cubic PdAl₂ (#225), external pressure of 4 GPa
functional: MS-B86bl
DOS within ~0.2 eV of E_F: 0.372 states/eV per atom
average Fermi velocity: 10.87 10⁵ m/s

orthorhombic Cu₆BiSbSe₈ (#38), +2.4% isotropic strain within the (001) plane
functional: PBEsol
remark: doubtful: the average over energy may be far from the value at the Fermi level itself, and can even change the other way
DOS within ~0.4 eV of E_F: 0.553 states/eV per atom

orthorhombic Cu₂SnTe₃ (#44), +1% isotropic strain within the (010) plane
functional: r2SCAN
maximum first-shell bond length around copper: 2.596 Å
out-of-plane strain normal to (010): -0.694 %

TlCaF3 (Pm-3m)
functional: MS1
E_f: -3.0 eV per atom

hexagonal hafnium diboride, +3% strain along [0001], no Poisson relaxation
functional: WC
computed E_gap: 0.0 eV
observed: unstrained HfB2 (P6/mmm): band gap = 0 eV (a metal, no gap)

orthorhombic Nb₃B₄ (#71), +1.5% shear deformation between [010] and [100]
functional: PBEsol
DOS within ~0.2 eV of E_F: 0.287 states/eV per atom
strain energy: 1.883 meV atom⁻¹
shear stress σ_s: 3.923 GPa

orthorhombic Ta₃Co₅ (#65), -3.6% axial strain in the [010] direction
functional: r2SCAN
DOS within ~0.2 eV of E_F: 0.854 states/eV per atom
strain energy: 12.07 meV atom⁻¹
uniaxial tensile stress (negative in compression): -8.007 GPa

rhombohedral InAl₄N₂P₃ (#160), +2% isotropic strain within the (0001) plane
functional: evGW0@r2SCAN
computed E_g^dir: 1.045 eV

monoclinic Au₇Cu₂In₂ (#12)
functional: PBEsol
E_f: 0.0 eV per atom

Cs2TaBr4I2 (I4/mmm)
functional: r2SCAN
mean atomic volume: 39 Å³ per atom

hexagonal InGeP (#186), -3% isotropic strain within the (11-20) plane
functional: r2SCAN
computed E_gap: 0.0 eV

trigonal Ni₃Cu₆Sn₂Bi (#156)
functional: PBEsol
E_f: 0.1 eV per atom

ZrTiCu (Cmmm)
functional: PBEsol
wavenumber of the lowest-lying optical phonon at the Brillouin zone centre (negative if imaginary): 67.44 1/cm

tetragonal GeSe₂ (germanium(IV) selenide) (#122), +1.6% isotropic strain within the (001) plane
functional: evGW@r2SCAN
computed E_gap: 3.4 eV
observed: unstrained GeSe2 (amorphous): optical gap = 2.2 eV (optical absorption)

tetragonal Sc₂PdSb₃ (#115), +0.75% isotropic strain within the (001) plane
functional: SCAN+rVV10
mean atomic volume: 22 Å³ per atom

BaBiO3 (Pm-3m)
functional: PBEsol
mean atomic volume: 17 Å³ per atom
observed: BaBiO3 (C2/m): volume = 16.42 Å³/atom (diffraction)